First-principles data

| Formula | Symmetry | Case | Method | Remark | Result | experiment |
|---|---|---|---|---|---|---|
| ordered Ba0.5Ca0.5O2 | No. 12 | - | r2SCAN | - | average volume per atom 14 Å³/atom | - |
| Mn$_2$Li$_3$N$_2$ | Pmma | - | r2SCAN | - | formation energy -0.5 eV/atom | - |
| La$_2$Pb$_2$O$_7$ | Fd-3m | - | r2SCAN+rVV10 | - | density 8.08 g/cm³; ΔE vs. competing phases -118 meV atom⁻¹; E$_{coh}$ 5.53 eV/atom | - |
| Al$_2$CaSr$_2$N$_4$ | C2/c | - | r2SCAN | - | shear modulus G 65 GPa; Young modulus 164 GPa | - |
| Sc$_5$Ge$_3$ | P6$_3$/mcm | elements: metals | r2SCAN | another defect is cheaper | minimum site-exchange energy of two unlike atoms 5.14 eV | - |
| RhTc2O6 | P-31m | (10-11) surface | r2SCAN | - | work function φ 5.6 eV | - |
| Sr2TaN3 | Cmc21 | - | r2SCAN | - | shear modulus G 33 GPa; Young modulus 88 GPa | - |
| CuSb31O48 | P1 | - | r2SCANh | - | average volume per atom 17 Å³/atom | - |
| Sc$_2$Co$_2$Mg$_3$O$_8$ | C2/m | - | HSE06 | - | net spin moment 0.0 μB per atom | - |
| CrGaSe$_3$ | R3m | - | r2SCAN+rVV10 | the magnetic order is undecided | net spin moment 0.6 μB per atom | - |
| Cu2Ni4(TeO6)(TeO3)2 | P21212 | - | r2SCAN+U | - | average volume per atom 13 Å³/atom | - |
| AlNaS$_2$ | P-4m2 | - | r2SCAN+rVV10 | - | formation energy -1.3 eV/atom | - |
| Al$_7$GaSc$_4$Lu$_4$O$_{24}$ | P-1 | (1-10)-oriented surface, against: InP | HSE06, as a correction to r2SCAN | - | IP_HSE06 8.14 eV; HSE06 electron affinity 1.36 eV | - |
| Ti$_5$N$_4$ | P-1 | - | r2SCAN | - | incompressibility 237 GPa | - |
| Be$_4$CdPoTe$_4$ | Imm2 | - | r2SCAN+rVV10 | - | formation energy -0.4 eV/atom | - |
| AlGa$_3$Cu$_4$Te$_8$ | P-4m2 | - | r2SCAN+rVV10 | - | average volume per atom 27 Å³/atom | - |
| Al$_3$MnHf$_2$ | R-3m | - | r2SCAN | - | density 8.06 g/cm³; ΔE vs. competing phases 8 meV atom⁻¹; E$_{coh}$ 4.94 eV/atom; DOS at the Fermi level 0.67 per eV per atom | - |
| SnGaPd | F-43m | - | PBEsol | - | density 8.30 g/cm³; ΔE vs. competing phases 39 meV atom⁻¹; DOS at the Fermi level 0.35 per eV per atom | - |
| BePt$_2$Li | Fm-3m | (110)-oriented surface | r2SCAN | - | work function φ 4.2 eV | - |
| AlNi$_4$Ca | Cmmm | (201)-oriented surface, spin-unpolarized | PBEsol | - | work function φ 4.0 eV | - |
| GaBe$_2$CuTe$_4$ | Pmn2$_1$ | (110)-oriented surface | r2SCAN+rVV10 | - | ionization energy 5.2 eV | - |
| TaDyO$_4$ | C2/c | - | r2SCAN | - | average volume per atom 12 Å³/atom | TaDyO4 (P2/c): volume = 12.36 Å³/atom (diffraction) |
| TiLi$_2$N$_2$ | Pmma | - | r2SCAN | - | average volume per atom 11 Å³/atom | - |
| In$_2$MgO$_4$ | Imma | (110)-oriented surface, slab: large | the study of adsorption in HSE06 (starting from r2SCAN's structures) | at this coverage | DFT-HSE06 adsorption energy of atomic hydrogen 0.09 eV | - |
| YTbSb$_2$ | R-3m | - | r2SCAN+rVV10 | 4f moments left out | net spin moment 0.0 μB per atom | - |
| V2O5 | Pnma | - | r2SCAN+rVV10 | - | formation energy -2.5 eV/atom | V2O5 (orthorhombic, Pmmn): formation enthalpy = -1551 kJ/mol (298 K) |
| SiC | P6$_3$ | - | HSE06 | - | average volume per atom 10 Å³/atom | SiC (R3m): volume = 10.33 Å³/atom (diffraction) |
| CuGdO$_3$ | R-3c | - | r2SCAN | - | density 8.24 g/cm³; ΔE vs. competing phases 44 meV atom⁻¹; E$_{coh}$ 5.49 eV/atom | - |
| Ru$_4$YCs$_3$Si$_2$P$_2$ | P4/nmm | - | HSE06 | - | calculated electronic band gap 0.0 eV | - |
| Ti$_3$MnO$_6$ | I4$_1$/amd | - | r2SCAN | - | incompressibility 146 GPa | - |
| double perovskite NbScBa$_2$O$_6$ | - | - | HSE06 | - | calculated electronic band gap 4.2 eV | - |
| BeLi$_4$O$_3$ | P-1 | point defect V$_{\mathrm{Be}}^{0}$, at the Be-rich extreme | r2SCAN | - | defect formation energy 8.0 eV | - |